Calculated properties

## TaGe2 (space group Pnma), +1% uniaxial strain along [100]
hybrid DFT (HSE06) results
calculated VBM–CBM gap: 0.0 eV
lab value: unstrained TaGe2 (phase not stated): band gap 0 eV (metallic, no gap)

## Na2Se5 (space group C2/m, #12)
r²SCAN+D3(BJ) results
calculated E_g (direct): 0.872 eV

## K3AlF6 (space group Fm-3m, #225), (001)-plane biaxial strain: +1%
evGW@r²SCAN results
calculated VBM–CBM gap: 11.8 eV

## Sc2PdSb3 (space group P-4m2, #115), (001)-plane biaxial strain: -1.5%
SCAN+rVV10 results
mean atomic volume: 22 Å³ per atom

## CsRbMgI4 (space group Cmcm)
TASK results
CBM effective mass: 0.73 m₀

## Sr4Au3Sb (space group I4/mmm)
hybrid DFT (HSE06) results
calculated VBM–CBM gap: 0.0 eV

## Cs2LiAgBr2Cl2 (space group Pmm2, #25)
CAM-B3LYP results
calculated E_g (direct): 7.546 eV
median optical transition energy: 13.57 eV

## InSeO3H (space group P-1, #2)
hybrid DFT (HSE06) results
strong optical absorption onset E_onset at 10 μm⁻¹: 4.610 eV
589 nm reflectivity: 11.18 %
index of refraction at 589 nm: 2.005
extinction coefficient at 589 nm: 0.000
index of refraction at 193 nm: 2.415
extinction coefficient at 193 nm: 0.735

## TaF5 (space group P4/n)
PET-MAD-S 1.6+D3(BJ) (machine-learned potential) results
mean atomic volume: 14 Å³ per atom
lab value: TaF5 (C2/m): volume 14.23 Å³/atom (diffraction)

## CuGaSi2O6 (space group R3, #146), (0001)-plane biaxial strain: -2%
DFT (PBEsol) results
E_strained − E_unstrained: 12.35 meV atom⁻¹
avg. in-plane stress (+ = tension): -10.46 GPa

## C5H5FIN (space group P2_1/m, #11), at p = 3 GPa
HSE06+D3 results
calculated VBM–CBM gap: 2.9 eV

## Pb4Se3Te (space group R3m, #160)
DFT (PBEsol) results
ΔH_f: -0.3 eV per atom

## NpAlGa (space group P6/mmm, #191), (0001)-plane biaxial strain: +2.4%
optB86b-vdW results
calculated VBM–CBM gap: 0.0 eV

## Lu5CSe4 (space group I4/m, #87)
DFT (PBEsol) results
lowest optical phonon frequency at Γ (imaginary shown as negative): 68.06 cm⁻¹

## MnFePtNi5 (space group Amm2, #38)
optB88-vdW+SOC results
DOS near E_F (about ±0.2 eV): 0.764 states/eV per atom
highest spin magnetic moment among all atomic sites: 3.330 μB
max. abs. orbital moment on a single atom: 0.061 μB

## C4H6Cl10Ge4 (space group P-1, #2), uniaxial ε_[010] = +1%, ε_⊥ = 0
HSE06+D3 results
calculated VBM–CBM gap: 5.4 eV

## Sc5IrIn4 (space group P4/mmm, #123), (001)-plane biaxial strain: -1%
DFT (PBEsol) results
DOS near E_F (about ±0.2 eV): 0.877 states/eV per atom
E_strained − E_unstrained: 1.184 meV atom⁻¹
avg. in-plane stress (+ = tension): -0.647 GPa

## PdNiGe2 (space group P2_1/m, #11), [001] axis strained uniaxially by -2.4%
HISS results
DOS near E_F (about ±0.2 eV): 0.223 states/eV per atom

## Mg2Au5P2 (space group P4/mmm, #123), at the lattice parameters of Mg2Pd5P2
DFT (r2SCAN) results
DOS near E_F (about ±0.2 eV): 0.199 states/eV per atom

## Ti2Fe2Ir2SnAl (space group P-4m2, #115), [110] axis strained uniaxially by -3%
HISS results
total magnetic moment per atom: 0.1 Bohr magnetons per atom

## Pt5Ga3 (space group Pbam), -2% uniaxial strain along [001]
PET-MAD-S 1.6 (machine-learned potential) results
E_strained − E_unstrained: 1.711 meV atom⁻¹
uniaxial stress (tension positive): -1.814 GPa

## IrSi (space group P2_1/c, #14), (001)-plane biaxial strain: +1.2%
DFT (r2SCAN) results
DOS near E_F (about ±0.2 eV): 0.083 states/eV per atom
E_strained − E_unstrained: 4.775 meV atom⁻¹
avg. in-plane stress (+ = tension): 4.557 GPa

## La5AgS8 (space group I-4, #82), +1.6% biaxial strain in (100), no Poisson relaxation
hybrid DFT (HSE06) results
calculated VBM–CBM gap: 2.5 eV

## Ti4CoNi3 (space group Cm, #8), Cm chemical order, 25% hetero-pairs
DFT (PBEsol) results
calculated VBM–CBM gap: 0.0 eV